Simulation summary

Task: estimate the HSE06 hybrid DFT result for Ti₂Ru₃ in No. 139.
Answer: theoretical band gap 0.0 eV

Task: estimate the r2SCAN meta-GGA result for Ba2Pt2SnSbGe4 in Amm2.
Answer: mean distance from Sb to its 5 nearest neighbours 2.842 Å

Task: estimate the HSE06 hybrid DFT result for Mg₂Cd₃Se₂Te₃ in No. 44 (pressure: 4 GPa).
Answer: theoretical smallest direct gap 2.147 eV

Q: What does SevenNet-l3i5+D3(BJ) (machine-learned potential) give for Mg₃CdO₂S₂ in No. 5 (remark: without LO-TO splitting)?
A: The highest zone-center phonon frequency is 501 cm-1.

Q: What does DFT-LDA give for potassium metagallate in No. 194 (keeping the KScO₂ lattice) (remark: without LO-TO splitting)?
A: The highest zone-center phonon frequency is 529 cm-1.

Task: estimate the r2SCAN meta-GGA result for K₃RbPd₂H₄ in No. 38.
Answer: hole mass (harmonic mean over directions) 1.302 m_e, highest zone-centre vibration of the computed cell 1691 cm⁻¹ and energy of mixing from Rb2PdH2 and K2PdH2 in the I4/mmm structure 4.322 meV/atom

Q: What does DFT (PBEsol) give for In₂Si₂S₃O₃ in No. 1 ([001] axis strained uniaxially by +2%)?
A: The lowest optical phonon at the zone centre (negative if imaginary) is 58.94 cm⁻¹.

Q: What does HSE03 give for Mn₂CoSn in No. 216 ([111] axis strained uniaxially by +1.2%)?
A: The net magnetic moment is 2.3 μB/atom.
Experiment gives unstrained Mn2CoSn (F-43m) a saturation moment per atom of 0.745 μB (polycrystal, 5 K, SQUID).

Task: estimate the HSE06 hybrid DFT result for YRu₂GeSi in No. 107.
Answer: shear modulus (Hill average) 83.32 GPa, Young's modulus (Hill average) 212.1 GPa, elastic constant C11 285.5 GPa, elastic constant C12 111.9 GPa, elastic constant C13 95.24 GPa and elastic constant C33 234.5 GPa

Q: What does GFN1-xTB (tight binding) give for γ-silicon nitride ([001] axis strained uniaxially by +1.6%)?
A: The energy relative to the unstrained cell is 2.836 meV/atom and the uniaxial stress, positive in tension is 6.284 GPa.

Task: estimate the DFT (PBEsol) result for BaSrZnAg in No. 216 (remark: without LO-TO splitting).
Answer: highest zone-center phonon frequency 105 cm-1

Task: estimate the mBEEF result for δ-WN in P-6m2.
Answer: volume 10 Å³/atom
In the lab, it shows a volume of 10.23 Å³/atom (diffraction).